| formula | space group | theory | remark | result | experimental value |
|---|---|---|---|---|---|
| Cs2Zn4V4O15 | C2/c | r²SCAN | - | field gradient Vzz (Cs) -5.41 ×10²¹ V/m²; field gradient's asymmetry (Cs) 0.77; quadrupole coupling size (Cs) 0.449 MHz; highest NQR line (Cs) 0.090 MHz | - |
| HfTi2AlN | Cmcm | r²SCAN | - | nearest neighbours (Ti–N) 2.09 Å; nearest neighbours (Hf–N) 2.23 Å; nearest neighbours (Ti–Al) 2.78 Å | - |
| Cu2Cr2O7 | C2/c | r2SCAN+U | - | spin polarisation at Fermi level -100 % | - |
| Rb2HPO4 | P2_1 | r2SCAN shifted to the HSE06 gap | - | refractive index at long wavelengths 1.53; electronic permittivity 2.33; refractive index at 589 nm 1.54; birefringence at long wavelengths 0.023; birefringence at 589 nm 0.023; Abbe number 78 | - |
| ZrCo2SiB | I4mm | r²SCAN | - | electrons per atom (filled shells, Zr 4d) 3.1; band centre from the Fermi level (filled shells, Zr 4d) -3.06 eV; electrons per atom (filled shells, Co 3d) 7.9; band centre from the Fermi level (filled shells, Co 3d) -2.23 eV; electrons per atom (filled shells, Si 3p) 2.9; band centre from the Fermi level (filled shells, Si 3p) -4.20 eV | - |
| SrYAgSe2S | Cmcm | r2SCAN shifted to the HSE06 gap | - | refractive index at 589 nm (along a) 2.74; refractive index at 589 nm (along b) 2.70; refractive index at 589 nm (along c) 2.68 | - |
| LaAg3Ga | Cmcm | r²SCAN | - | interband ε2 (0.5 eV) 93; interband ε2 (0.75 eV) 56; interband ε2 (1 eV) 41; interband ε2 (1.25 eV) 27; interband ε2 (1.5 eV) 18; interband ε2 (2 eV) 13 | - |
| AgF2 | Cmce | r²SCAN | - | largest spin moment within a sphere 0.48 μB; mean spin splitting in the top 1 eV of filled states 0.040 eV; mean spin splitting in the bottom 1 eV of empty states 0.026 eV; best other order less best altermagnet 0.6 meV per magnetic atom | AgF2 (Pbca): ordered moment 0.7 μB (powder, for Ag, neutron diffraction) |
| Ba3SrSb2O9 | P-3m1 | r²SCAN | - | electrons per atom (filled shells, O 2p) 5.2; band centre from the valence band top (filled shells, O 2p) -1.70 eV | - |
| Ti3Mn2Au | P4/mmm | r²SCAN | metallic, and in good metals electrons carry most of the heat | bulk over shear modulus 1.92; longitudinal sound speed 4.26 km/s; transverse sound speed 2.36 km/s; mean sound speed 2.63 km/s; Debye temperature 315 K; minimum lattice thermal conductivity 0.81 W/(m K) | - |
| Dy2S3 | Pnma | r²SCAN | - | elastic constant (C44) 55.7 GPa; elastic constant (C55) 47.4 GPa; elastic constant (C66) 44.1 GPa | - |
| BaSrAl2 | Amm2 | r²SCAN | - | net moment 0.06 μB/atom | - |